Calculated properties

Calculations on the point defect Ca_{Sr} (site 2 of 2) in orthorhombic Ba3Sr4O7 (Immm, No. 71) (1 in 8) with r2SCAN yield a calculated largest spacing between adjacent energy levels near the Fermi level of 2.849 eV and a calculated E_LUMO − E_HOMO of 2.849 eV. With HISS, we obtain for orthorhombic Ba2Ta2O7 (Cmcm, No. 63) a calculated largest spacing between adjacent energy levels near the Fermi level of 5.062 eV and a calculated E_LUMO − E_HOMO of 5.062 eV. With LDA, we obtain for orthorhombic CsCuS (Cmcm, No. 63) a calculated largest spacing between adjacent energy levels near the Fermi level of 1.624 eV and a calculated E_LUMO − E_HOMO of 1.624 eV. Calculations on the point defect Cu_{Cd} (site 3 of 3) in rhombohedral MgCd5S6 (R3, No. 146) (1 in 20) with HISS (remark: doubtful) yield a calculated largest spacing between adjacent energy levels near the Fermi level of 1.689 eV. With HSE06, we obtain for tetragonal CdHg3Se4 (I-42m, No. 121) a calculated largest spacing between adjacent energy levels near the Fermi level of 0.206 eV and a calculated E_LUMO − E_HOMO of 0.206 eV. With HSE06, we obtain for the neutral point defect V_{In} in trigonal InGaF6 (P-31c, No. 163) (48-atom cell) (remark: doubtful) a calculated largest spacing between adjacent energy levels near the Fermi level of 3.357 eV. With HSE06, we obtain for the point defect Tl_{Cd} in rhombohedral CdAl2SnO6 (R3, No. 146) (1 in 7) a calculated largest spacing between adjacent energy levels near the Fermi level of 2.778 eV, a calculated E_LUMO − E_HOMO of 0.502 eV and a largest atomic spin magnetic moment of 0.392 μ_B. In the lab, undoped PbHfO3 (perovskite, Pbam) shows a band gap of 3.4 eV (optical measurement). Calculations on the neutral point defect V_{O} in rhombohedral PbHfO3 (R3m, No. 160) (35-atom cell) with HSE06 yield a calculated largest spacing between adjacent energy levels near the Fermi level of 1.876 eV and a calculated E_LUMO − E_HOMO of 1.721 eV. Calculations on Hf substituting for Bi (6-fold site) in ScBi3O6 (P21/c) (1 in 12) with r2SCAN0 yield a calculated largest spacing between adjacent energy levels near the Fermi level of 2.543 eV, a calculated E_LUMO − E_HOMO of 2.543 eV, a net spin magnetisation per cell of 1 μ_B and a largest atomic spin magnetic moment of 0.239 μ_B. With HSE06, we obtain for Zn substituting for Si in tetragonal SiS2 (I-42d) (1 in 8) a calculated largest spacing between adjacent energy levels near the Fermi level of 3.333 eV, a calculated E_LUMO − E_HOMO of 0.731 eV, a net spin magnetisation per cell of 2 μ_B and a largest atomic spin magnetic moment of 0.282 μ_B. Calculations on the point defect F_{O} (2-fold site) in trigonal Ba5Cr5O14 (P-3m1, No. 164) (1 in 14) with HSE06 (remark: not the ground state) yield a calculated largest spacing between adjacent energy levels near the Fermi level of 2.255 eV, a calculated E_LUMO − E_HOMO of 2.255 eV, a net spin magnetisation per cell of 13 μ_B and a largest atomic spin magnetic moment of 2.583 μ_B. Calculations on rhombohedral Bi6MoO12 (R-3, No. 148) with PBEsol yield a calculated largest spacing between adjacent energy levels near the Fermi level of 1.614 eV and a calculated E_LUMO − E_HOMO of 1.614 eV. With optB88-vdW, we obtain for orthorhombic Pb4SnS3Se2 (Imm2, No. 44) a calculated largest spacing between adjacent energy levels near the Fermi level of 0.213 eV and a calculated E_LUMO − E_HOMO of 0.213 eV. With HSE06, we obtain for Hf substituting for Ta in Mn2Ta2O7 (C2/m) (1 in 6) (remark: not the ground state) a calculated largest spacing between adjacent energy levels near the Fermi level of 2.647 eV, a calculated E_LUMO − E_HOMO of 0.428 eV, a net spin magnetisation per cell of 29 μ_B and a largest atomic spin magnetic moment of 4.397 μ_B. Measurements on undoped SiO2 (hexagonal, P3121) find a band gap of 8.9 eV (direct). With SCAN0, we obtain for the point defect Au_{Si} in tetragonal SiO2 (I-42d, No. 122) (1 in 16) a calculated largest spacing between adjacent energy levels near the Fermi level of 2.777 eV, a calculated E_LUMO − E_HOMO of 1.718 eV, a net spin magnetisation per cell of 1 μ_B and a largest atomic spin magnetic moment of 0.277 μ_B. With mBEEF, we obtain for the point defect Nb_{Mo} (site 1 of 3) in monoclinic WMo3S6Te2 (Pm, No. 6) (1 in 6) a calculated largest spacing between adjacent energy levels near the Fermi level of 0.694 eV and a calculated E_LUMO − E_HOMO of 0.000 eV. With PBE0+SOC, we obtain for the neutral point defect V_{S} (next to 4 Pb and 2 Sn) in triclinic Pb3CdSn2S6 (P-1, No. 2) (36-atom cell) (remark: doubtful: differences from other cells or methods may come from unequal k-meshes, smearings or other settings) a calculated largest spacing between adjacent energy levels near the Fermi level of 0.758 eV and a calculated E_LUMO − E_HOMO of 0.758 eV. Calculations on the neutral point defect Li_{i} in trigonal GaAlTeSe (P3m1, No. 156) (48-atom cell) with HSE06+D3(BJ) yield a calculated largest spacing between adjacent energy levels near the Fermi level of 1.177 eV and a calculated E_LUMO − E_HOMO of 0.000 eV. With r2SCAN+SOC, we obtain for the point defect Sb_{Te} in a sheet of Pt3TeSe5 (1 in 4) a calculated largest spacing between adjacent energy levels near the Fermi level of 1.073 eV and a calculated E_LUMO − E_HOMO of 0.000 eV. With r2SCAN+D3(BJ), we obtain for the point defect Cl_{Se} (site 2 of 4) in hexagonal InGaSe2 (P-6m2, No. 187) (1 in 24) (remark: doubtful) a calculated largest spacing between adjacent energy levels near the Fermi level of 0.652 eV. Calculations on monoclinic La2YLuO6 (P21/c, No. 14) with DD-r2SCANH yield a calculated largest spacing between adjacent energy levels near the Fermi level of 7.368 eV and a calculated E_LUMO − E_HOMO of 7.368 eV. Measurements on undoped Y2O3 (Ia-3) find a band gap of 5.6 eV (approximate value). With DD-RSH-CAM, we obtain for the point defect H_{O} (6-fold site) in A-type Y2O3 (3.7% H) a calculated largest spacing between adjacent energy levels near the Fermi level of 6.008 eV, a calculated E_LUMO − E_HOMO of 0.000 eV, a net spin magnetisation per cell of 1 μ_B and a largest atomic spin magnetic moment of 0.113 μ_B. Measurements on undoped MgTiO3 (geikielite, R-3) find a band gap of 3.7 eV. Calculations on the point defect Mn_{Ti} in geikielite (MgTiO3) (1 in 14) with HSE06 yield a calculated largest spacing between adjacent energy levels near the Fermi level of 4.366 eV, a calculated E_LUMO − E_HOMO of 4.366 eV, a net spin magnetisation per cell of 3 μ_B and a largest atomic spin magnetic moment of 2.740 μ_B. With M06-HF, we obtain for monoclinic Ni3Zn2O8 (C2/m, No. 12) a calculated largest spacing between adjacent energy levels near the Fermi level of 9.287 eV and a calculated E_LUMO − E_HOMO of 9.287 eV. As measured, undoped TeO3 (VF3-type rhombohedral (phase I, beta-TeO3), R-3c) has a band gap of 3.25 eV (powder). With mBEEF, we obtain for the point defect Ta_{Te} in rhombohedral TeO3 (R-3c, No. 167) (6.25% Ta) a calculated largest spacing between adjacent energy levels near the Fermi level of 1.820 eV and a calculated E_LUMO − E_HOMO of 0.000 eV. Calculations on Cd substituting for Li in Cs3Li3As2 (R-3m) (1 in 12) with r2SCAN yield a calculated largest spacing between adjacent energy levels near the Fermi level of 1.363 eV and a calculated E_LUMO − E_HOMO of 0.000 eV. With HSE06, we obtain for a neutral P-on-Ga antisite in Ga3Al4P7 (R3) (28-atom cell) a calculated largest spacing between adjacent energy levels near the Fermi level of 1.192 eV and a calculated E_LUMO − E_HOMO of 0.716 eV. With r2SCAN, we obtain for the point defect In_{Cd} (next to 3 S and 1 Se) in rhombohedral Cd2Zn3SSe4 (R3m, No. 160) (1 in 8) a calculated largest spacing between adjacent energy levels near the Fermi level of 1.047 eV and a calculated E_LUMO − E_HOMO of 0.000 eV. In the lab, undoped Cu2ZnGeS4 (I-4) shows a band gap of 2.07 eV (300 K, optical transmission). With HSE06, we obtain for the point defect Te_{Ge} in kesterite Cu2ZnGeS4 (I-4, No. 82) (1 in 5) a calculated largest spacing between adjacent energy levels near the Fermi level of 1.797 eV and a calculated E_LUMO − E_HOMO of 1.797 eV. With TASK, we obtain for the point defect Sn_{Sb} in orthorhombic Ra2MgSb2 (Ibam, No. 72) (1 in 12) a calculated largest spacing between adjacent energy levels near the Fermi level of 0.748 eV and a calculated E_LUMO − E_HOMO of 0.748 eV. With HSE06, we obtain for the point defect Se_{P} (site 2 of 3) in monoclinic CuSi2P3 (Cc, No. 9) (1 in 18) a calculated largest spacing between adjacent energy levels near the Fermi level of 0.694 eV and a calculated E_LUMO − E_HOMO of 0.000 eV. With HSEsol, we obtain for the neutral point defect O_{i} in triclinic Cs4FeO3 (P-1, No. 2) (32-atom cell) (remark: doubtful) a calculated largest spacing between adjacent energy levels near the Fermi level of 1.531 eV.